Simulation summary

Compound, Symmetry, Method, Result, experiment
Be, P6_3/mmc, DFT-PBEsol, volume 7.9 Å3/atom, volume 8.11 Å³/atom (diffraction)
SnSi3Ge4, P-4m2, TPSS, calculated band gap 0.26 eV, -